Task: estimate the HSE06 result for hexagonal Zr₃Ti₃Zn₂Si (space group P6̄2m).
Answer: cell volume per atom 18 A^3/atom

Q: What does r2SCAN give for monoclinic Cu₂CdSnSe₃Te (space group Cm) (-1% biaxial strain in the (010) plane)?
A: The cell volume per atom is 26 A^3/atom.

Task: estimate the LDA result for Rh4NiRuAl6 (space group I4/mmm).
Answer: cell volume per atom 13 A^3/atom

Q: What does HISS give for orthorhombic ZnPb₄SSe₄ (space group Imm2)?
A: The cell volume per atom is 27 A^3/atom.

Task: estimate the SevenNet-0 (machine-learned potential) result for monoclinic iron thiochromite (space group C2/m) (-2.4% biaxial strain in the (001) plane).
Answer: cell volume per atom 13 A^3/atom
In the lab, unstrained FeCr2S4 (Fd-3m) shows a volume of 17.85 Å³/atom (diffraction).

Task: estimate the MACE-MPA-0+D3(BJ) (machine-learned potential) result for trigonal ScLiSe₂ (space group P3̄m1).
Answer: cell volume per atom 20 A^3/atom

Q: What does r2SCAN give for K2PtCl6-type rubidium hexachlorohafnate?
A: The cell volume per atom is 29 A^3/atom.

Task: estimate the r2SCAN result for orthorhombic Ta₃NbRh₄In₂ (space group Amm2).
Answer: cell volume per atom 17 A^3/atom

Q: What does PET-MAD-S 1.6 (machine-learned potential) give for trigonal In₃AsSb₂ (space group P3m1)?
A: The cell volume per atom is 33 A^3/atom.

Q: What does r2SCAN give for strontium acetylide-I (-4.5% biaxial strain in the (001) plane)?
A: The cell volume per atom is 18 A^3/atom.
When unstrained SrC2 (I4/mmm) is measured, the volume is 19.09 Å³/atom (diffraction).

Task: estimate the MACE-MPA-0 (machine-learned potential) result for trigonal Na₂BaO₂ (space group P3̄m1).
Answer: cell volume per atom 17 A^3/atom

Q: What does HISS+SOC give for wurtzite-kesterite AZTS (+0.75% biaxial strain in the (001) plane)?
A: The cell volume per atom is 23 A^3/atom.

Q: What does GFN1-xTB (tight binding) give for ramsdellite titanium(IV) oxide (+2.4% biaxial strain in the (100) plane)?
A: The cell volume per atom is 10 A^3/atom.
When unstrained TiO2 (Pnma) is measured, the volume is 11.43 Å³/atom (diffraction).

Task: estimate the r2SCAN result for orthorhombic Pd₃InSn₂ (space group Cmmm).
Answer: cell volume per atom 20 A^3/atom

Q: What does PBEsol give for tetragonal Y₂SiMoO₈ (space group I4̄) (-1.2% biaxial strain in the (001) plane)?
A: The cell volume per atom is 11 A^3/atom.

Task: estimate the N12 result for tetragonal BaAl₂Te₄ (space group P4/nbm).
Answer: cell volume per atom 35 A^3/atom
Measurements on BaAl2Te4 (P4/nbm) find a volume of 34.77 Å³/atom (diffraction).

Q: What does PET-OMAD-S+D3(BJ) (machine-learned potential) give for rhombohedral SiCl₃ (space group R3̄)?
A: The cell volume per atom is 27 A^3/atom.

Task: estimate the SevenNet-0 (machine-learned potential) result for orthorhombic Pd₄Cu₂InSn (space group Cmmm).
Answer: cell volume per atom 16 A^3/atom

Task: estimate the mBEEF result for Ti2VSi3 (space group Amm2) (at 4 GPa).
Answer: cell volume per atom 13 A^3/atom

Task: estimate the PET-OMat-S+D3(BJ) (machine-learned potential) result for Tl2Ga2Se3Te (space group R3m) (+0.8% biaxial strain in the (0001) plane).
Answer: cell volume per atom 29 A^3/atom

Task: estimate the WC result for tetragonal NaKCd₂As₂ (space group P4mm).
Answer: cell volume per atom 25 A^3/atom

Q: What does SevenNet-l3i5 (machine-learned potential) give for InGa (space group P-6m2) (remark: doubtful: it relaxed to a cell whose proportions differ from the given one's by over 8%)?
A: The cell volume per atom is 23 A^3/atom.

Q: What does optB88-vdW give for ZrPt2S2Te4 (space group P3m1) (at 1 GPa)?
A: The cell volume per atom is 25 A^3/atom.

Task: estimate the r2SCAN-L result for cubic NiIn₄ (space group Pm3̄m).
Answer: cell volume per atom 25 A^3/atom

Task: estimate the LDA result for rhombohedral Ba₂LaSbO₆ (space group R3̄).
Answer: cell volume per atom 16 A^3/atom

Q: What does r2SCAN give for Au4Zn (space group I4/mmm)?
A: The cell volume per atom is 17 A^3/atom.

Q: What does r2SCAN+rVV10 give for trigonal Sc₂AuGa₃ (space group P3m1)?
A: The cell volume per atom is 18 A^3/atom.

Task: estimate the PBEsol result for orthorhombic Al₂S₂Se (space group Imm2).
Answer: cell volume per atom 22 A^3/atom

Q: What does LAK give for tetragonal MgSc₂In (space group P4/mmm)?
A: The cell volume per atom is 23 A^3/atom.

Q: What does LDA give for Ta2Ru (space group P4/mmm)?
A: The cell volume per atom is 16 A^3/atom.

Q: What does vdW-DF-C09 give for tetragonal AlGaTe₅ (space group I4̄)?
A: The cell volume per atom is 31 A^3/atom.

Task: estimate the PBEsol result for monoclinic Ba₂SbNbO₆ (space group C2/m).
Answer: cell volume per atom 15 A^3/atom